Computed values

Compound; Symmetry; Case; Functional; Remark; Result; lab value
Sb₄SeTe₅; Cm, No. 8; neutral Te vacancy defect (site 2 of 5), relative to the pure elements, supercell of 30 atoms; LDA+SOC; doubtful: it includes the strain energy of another functional's geometry; formation energy 1.62 eV; -
Y₂AsSb; R-3m, No. 166; Hf on the Y site, site fraction 1/14; optPBE-vdW; doubtful: it includes the strain energy of another functional's geometry; substitution energy 1.51 eV; -
LaPt₃Sb; I4mm, No. 107; (100) slab, 10.4 Å thick film; PET-OMat-S (machine-learned potential); -; surface energy 0.82 J/m²; -
BaAl₂Te₄; P4/nbm, No. 125; (101) slab, 5.2 Å thick film; WC; -; electron affinity 2.70 eV; -
MgNi₅AsP; C2/c, No. 15; -; vdW-DF3-opt1; -; density of states within about 0.4 eV of the Fermi level 0.595 states/eV per atom; -
TiRhCuAl; F-43m; Zn substituting for Al, 1 in 8; r2SCAN meta-GGA; -; "lattice constant a 6.044 Å; mean distance from the doped site to its 8 nearest neighbours 2.638 Å; change in volume per atom -0.144 %"; -
K₂LiInAs₂; Cmce, No. 64; (110) slab, 14.8 Å thick film; optPBE-vdW; -; ionization potential 3.79 eV; -
Hg2CuTi-type Mn₂CoGa; -; (110) slab, 8.0 Å thick film; DFT (PBEsol); doubtful; calculated band gap 0.00 eV; bulk Mn2CoGa (F-43m): band gap 0 eV (metallic, no gap)